Calculated properties

compound, space group, system, method, remark, calculated band gap E_g [eV], measured
SrMg2Sb2, No. 164, -, PBE0@PBE, -, 2.2, -
NbPBr, No. 156, in the unit cell of NbAsBr, DFT-LDA, -, 0.0, -
SnBiSbTe4, -, 2D sheet, HSEsol, -, 0.9, -
ordered In0.5Ga0.5Se0.75Te0.25, No. 156, "biaxial ε_∥ = -4.5%, (0001) plane", HSE, "doubtful: the step to a band edge, which was taken from another method's bands, may not hold here", 0.5, -
PbRuO3, No. 221, P = 7.5 GPa, RPBE, -, 0.0, -
SnPtS4, No. 10, "biaxial ε_∥ = +1%, (100) plane", PBE0@PBE, -, 1.8, -
MnNiTi2O6, R3, +3.38% shear strain between [11-20] and [0001], HSEsol, -, 2.6, -
hexagonal La2O3, -, "biaxial ε_∥ = -1.5%, (0001) plane", revPBE, -, 3.9, "unstrained La2O3 (P-3m1): band gap = 5.4 eV (single crystal, optical absorption edge)"
Ba3WS6, No. 225, P = 3 GPa, B3LYP, -, 1.1, -
Mg2AuAg, Fm-3m, +3% biaxial strain in the (111) plane, revPBE, -, 0.0, -
Nb2FePt3, R-3m, -, GGA-PBEsol, not the ground state, 0.0, -
Ca2BiTaO6, No. 87, -, r²SCAN, -, 2.9, -
Ca2HfPbO6, No. 123, -, PBEsol0, -, 2.8, -
Mo3AlC2 MAX phase, -, -, r2SCAN+rVV10, -, 0.0, -
ordered Sr0.875Ca0.125SnO3, No. 221, -, GGA-PBE, -, 1.0, -
MgAl2HfO6, No. 155, -, r2SCAN+rVV10, -, 4.5, -
ordered Hf0.25Zr0.25Ti0.5O2, No. 8, +3.38% [010]/[100] shear strain, PBE0, -, 5.2, -
Ta2O5, I4/mmm, -, PBE0@PBE, -, 4.1, Ta2O5 (phase not stated): band gap = 4.1 eV (approximate value)
Ga2BAs3, No. 44, "biaxial ε_∥ = -3%, (010) plane", GW (G0W0 from PBE), -, 0.8, -
ordered CdS0.75Se0.25, No. 156, -, r2SCANh, -, 1.7, -
RbAsF6, R-3, -, HSE, -, 7.4, -
ordered W0.5Mo0.5O2, No. 164, -, DFT-LDA, -, 0.4, -
Ca3GeS, No. 74, -, HSE06@PBE, -, 1.0, -
TaVSe5, No. 107, P = 2 GPa, r²SCAN, -, 0.0, -